crystal; symmetry; system; functional; result; experiment
PdGa2S4; P42/mnm; -; hybrid DFT (HSE06); calculated electronic band gap 2.64 eV; -
MgGeF6; No. 148; -; r²SCAN+rVV10; heat of formation -3.18 eV/atom; -
Sr2FeInO5; No. 46; -; DFT (r2SCAN); heat of formation -2.38 eV/atom; -
NaCoAlH5; No. 129; -; DFT-PBE; cell volume per atom 8.2 Å³/atom; -
CuTiSnS4; No. 74; double counting: fixed, kelvin: 600; PBEsol+DMFT at 600 K with a fixed double counting, paramagnetic; "gap in the paramagnetic DMFT spectral function 0.0 eV; effective mass enhancement from dynamical mean-field theory 1.3; γ_DMFT per f.u. 12.7 mJ/(mol K²); largest screened local moment along one axis from paramagnetic DMFT 0.3 μB; highest DMFT-calculated instantaneous local moment along the quantization axis 1.51 μB"; -
CsMnO2; No. 62; -; hybrid DFT (HSE06); "highest magnetic moment on any atom 3.36 μB; net magnetization 0.61 T"; -
RbCo2F6; No. 74; -; r²SCAN+U; "density ρ 3.89 g/cc; E_hull (compound itself excluded from the hull) 18 meV/atom"; -
NaTl3Te4; No. 97; -; hybrid DFT (HSE06); "calculated Eg (direct) 1.04 eV; density ρ 7.17 g/cc"; -
AlSi2O5(OH); No. 1; -; r²SCAN+D4; net spin moment 0.00 μB/atom; -
chalcopyrite CuBSe2; -; -; HSEsol; "calculated Eg (direct) 2.26 eV; density ρ 5.85 g/cc; E_hull (compound itself excluded from the hull) -36 meV/atom"; -
Mg2NiFeO4; Imma; transition: Curie; r²SCAN+U fit to orders, Monte Carlo; Curie temperature from exchange parameters fitted to energies of magnetic configurations 56 K; -
MgO; No. 225; -; hybrid DFT (HSE06); cell volume per atom 9.3 Å³/atom; volume 9.35 Å³/atom (300 K, diffraction)